Computed values

## ZrRh$_2$Li (space group P4/mmm, No. 123), +3.6% shear deformation between [110] and [001]
MACE-MPA-0 (machine-learned potential) results
lowest zone-centre optic mode frequency (negative when imaginary): 108.7 cm^-1

## FePdPt2 (space group P4/mmm)
DFT-PBEsol results
magnetic moment: 1.07 μ_B/atom

## YFeO$_3$ (yttrium orthoferrite) (space group R$\bar{3}$c, No. 167)
DFT (LDA) results
electronic density of states near the Fermi level (within about 0.2 eV): 0.625 states/eV per atom
spin polarisation near the Fermi level: -89.87 %
maximum local spin moment: 0.862 μ_B

## LiBaP (space group P6$_3$/mmc, No. 194)
MACE-MPA-0 (machine-learned potential) results
volume per atom: 25.5 Å3/atom

## In$_3$GaAs$_3$Sb (space group Pmm2, No. 25)
MACE-MPA-0 (machine-learned potential) results
remark: without LO-TO splitting
top zone-centre optical mode: 218 cm^-1

## Al$_7$PAs$_6$ (space group R3m, No. 160)
DFT-HSE06 results
computed energy gap: 2.06 eV

## ZnAl$_2$Se$_4$ (zinc aluminum selenide) (space group P$\bar{4}$2m, No. 111)
DFT-r2SCAN results
lattice parameter along the a axis: 5.445 Å
c-axis lattice parameter: 5.640 Å
density: 4.322 g/cc
average nearest-neighbour interatomic distance: 2.416 Å
shortest Zn nearest-neighbor distance: 2.460 Å
experiment: ZnAl2Se4 (I-4): density = 4.37 g/cm³ (direct experimental density, not x-ray)

## Cd$_4$SSe$_2$Te (space group R3m, No. 160)
DFT (LDA) results
volume per atom: 22.4 Å3/atom

## Y$_4$ZnAl$_3$ (space group P4/mmm, No. 123)
DFT-r2SCAN results
density: 4.487 g/cc
average nearest-neighbour interatomic distance: 3.106 Å
lattice parameter along the a axis: 5.081 Å
c-axis lattice parameter: 7.197 Å
⟨d$_{NN}$⟩ (Al site, 8-fold coordination): 3.118 Å

## BeLiVO$_4$ (space group I$\bar{4}$, No. 82), (100)-plane biaxial strain: +2.25%
DFT-r2SCAN results
remark: without LO-TO splitting
top zone-centre optical mode: 884 cm^-1

## BaSe$_3$ (barium triselenide) (space group P$\bar{4}$2$_1$m, No. 113), pressure: 1.5 GPa
DFT-HSE06 results
computed min. direct gap: 2.026 eV
experiment: BaSe3 (P-421m) at ambient pressure: smallest direct gap = 1.7 eV (powder, optical absorption edge)

## CrGaS$_3$ (space group Cmc2$_1$, No. 36)
rVV10 results
volume per atom: 19.8 Å3/atom

## LiAgAl$_2$Se$_4$ (space group I$\bar{4}$, No. 82)
PET-MAD-S 1.6 (machine-learned potential) results
enthalpy of formation: -1.01 eV per atom

## BiTeBr (space group P21/m)
r²SCAN+D3(BJ) results
volume per atom: 36.1 Å3/atom

## delafossite copper aluminum oxide (space group R$\bar{3}$m, No. 166), uniaxial [11$\bar{2}$0] strain of -0.8%
DFT-r2SCAN results
remark: without LO-TO splitting
top zone-centre optical mode: 775 cm^-1
experiment: unstrained CuAlO2 (delafossite 3R, R-3m): highest zone-centre phonon = 773 cm⁻¹ (powder, 300 K, Raman spectroscopy)

## K3YI6 (space group R-3)
DFT-HSE06 results
computed energy gap: 4.59 eV

## Sr$_3$Au$_2$Mg$_2$P$_4$ (space group P$\bar{3}$m1, No. 164)
DFT-r2SCAN results
enthalpy of formation: -1.10 eV per atom

## Sc$_8$CoIr (space group P$\bar{1}$, No. 2)
r²SCAN+rVV10 results
volume per atom: 21.1 Å3/atom

## BaMg3C4N8 (space group R-3m)
PET-OMAD-S (machine-learned potential) results
polycrystalline shear modulus in the Voigt-Reuss-Hill approximation: 28.35 GPa
polycrystalline Young's modulus (Hill): 75.89 GPa
elastic modulus C$_{11}$: 112.9 GPa
elastic modulus C$_{12}$: 37.66 GPa
elastic modulus C$_{13}$: 52.94 GPa
elastic modulus C$_{33}$: 241.9 GPa

## AuCoS2 (space group R-3m)
DFT-r2SCAN results
harmonic average of the effective mass of holes over crystal directions: 0.790 m0
polycrystalline shear modulus in the Voigt-Reuss-Hill approximation: 48.54 GPa
polycrystalline Young's modulus (Hill): 127.9 GPa
elastic modulus C$_{11}$: 173.3 GPa
elastic modulus C$_{12}$: 56.48 GPa

## K2CdHgSb2 (space group P-6m2)
DFT-r2SCAN results
volume per atom: 34.6 Å3/atom

## Cr$_3$Si (trichromium silicide) (space group Fm$\bar{3}$m, No. 225), uniaxial [001] strain of +1.6%
DFT (LDA) results
remark: doubtful
volume per atom: 11.0 Å3/atom
experiment: unstrained Cr3Si (Pm-3n): volume = 11.81 Å³/atom (diffraction)

## wurtzite aluminum nitride
HSE06+BSE results
BSE refractive index at 589 nm: 2.208
experiment: refractive index = 2.11 (at 1550 nm, 300 K)

## MnOsAl (space group P4/nmm, No. 129), uniaxial [100] strain of +2%
DFT-r2SCAN results
lowest zone-centre optic mode frequency (negative when imaginary): 130.2 cm^-1

## In$_3$AlN$_3$P (space group P3m1, No. 156)
PET-OMat-S (machine-learned potential) results
enthalpy of formation: -0.16 eV per atom

## Zr$_2$NbAu (space group P4/mmm, No. 123)
DFT-PBEsol results
bulk modulus K: 140 GPa

## Sr$_2$CuO$_4$ (space group I4/mmm, No. 139), pressure: 16 GPa
DFT-PBEsol results
remark: without LO-TO splitting
top zone-centre optical mode: 704 cm^-1

## In$_2$Te$_5$ (diindium pentatelluride) (space group C2/m, No. 12), uniaxial [010] strain of +0.75%
DFT (LDA) results
E(ε) − E(0): 0.280 meV per atom
uniaxial stress (tension positive): 0.360 GPa

## La$_3$YO (space group Pm$\bar{3}$m, No. 221), with the lattice vectors of La$_3$InO
DFT-r2SCAN results
ħω_p (directional average): 4.229 eV
mean ρ$_0$ × λ over crystal directions: 14.14 10⁻¹⁶ Ω m²

## RbNa$_2$YCl$_6$ (space group R3, No. 146)
DFT-r2SCAN results
elastic modulus C$_{13}$: 12.09 GPa
elastic modulus C$_{33}$: 26.58 GPa
elastic modulus C$_{44}$: 8.39 GPa
isotropic Poisson ratio (VRH): 0.321
isotropic aggregate V$_P$: 3.331 km s⁻¹
transverse sound velocity v$_t$ of the polycrystalline aggregate: 1.711 km s⁻¹

## Na$_2$LiInBr$_2$Cl$_4$ (space group P1, No. 1)
DFT-r2SCAN results
volume per atom: 26.5 Å3/atom

## TaPt$_5$ (space group C2/m, No. 12), (001)-plane biaxial strain: +1.5%
EAM (force field) results
volume per atom: 15.7 Å3/atom